DFT results

Calculations on a Ba$_2$Pd(101) slab [Pnma] with r2SCAN meta-GGA yield a specific surface energy of 0.3 J/m^2.
With r2SCANh, we obtain for Ag$_8$MnAs$_7$Se$_{16}$ [P$\bar{1}$] a net magnetic moment μ of 0.2 μB/atom.
Calculations on Al$_2$BiAs [I$\bar{4}$2d] with r2SCAN+rVV10 yield an atomic volume of 27 Å³/atom.
With HSE06 hybrid DFT, we obtain for NdTaO4 [P2/c] a mass density of 8.15 g/cc and a formation energy with respect to competing phases of -63 meV/atom.
With r2SCAN+rVV10, we obtain for a RbHoP$_2$O$_7$(001) slab [P2$_1$/c] (remark: 4f levels left out) an ionisation energy of 6.7 eV.
Calculations on a Mg$_3$Ni$_3$MnO$_8$(01$\bar{1}$2) slab [R$\bar{3}$m] with r2SCAN+U yield a specific surface energy of 1.2 J/m^2.
With HSE06 hybrid DFT, we obtain for spinel zinc gallium oxide a K$_{HSE06}$ of 196 GPa, a G$_{HSE06}$ of 89 GPa and a Young's modulus E from the HSE06 hybrid functional of 232 GPa. As measured, ZnGa2O4 (Fd-3m) has a bulk modulus of 233 GPa (spinel) and a Young's modulus of 227 GPa (polycrystal).
With r2SCAN meta-GGA, we obtain for a Sc$_5$Pt$_4$Ge$_6$(011) slab [Immm] (remark: on the ScGe side of (011), C next to Sc, H to Ge and Sc) a r2SCAN CH$_4$* dissociation barrier of 1.08 eV, a dissociative adsorption barrier of gas-phase CH$_4$ (r2SCAN) of 0.878 eV, a r2SCAN final-state (FS) energy of CH$_4$ split into neighbouring adsorbates of 0.29 eV and an E$_{TS}$(CH$_4$ dissociation, r²SCAN) of 0.88 eV.
With r2SCAN meta-GGA, we obtain for Al(SO$_4$)(OH) [C2/c] a heat of formation of -2.0 eV atom⁻¹.
With r2SCAN+rVV10, we obtain for a Rb$_3$NbTe$_2$Se$_2$(120) slab [Pnma] (remark: perhaps lowered by a distortion) a specific surface energy of 0.3 J/m^2.
With HSEsol, we obtain for CaMg$_8$Hg$_3$Se$_{12}$ [P1] a calculated bandgap energy of 2.4 eV.
Calculations on a Sc$_3$TaN$_4$(10$\bar{1}$2) slab [P6$_3$/mmc] with r2SCAN+rVV10 yield a workfunction of 3.2 eV.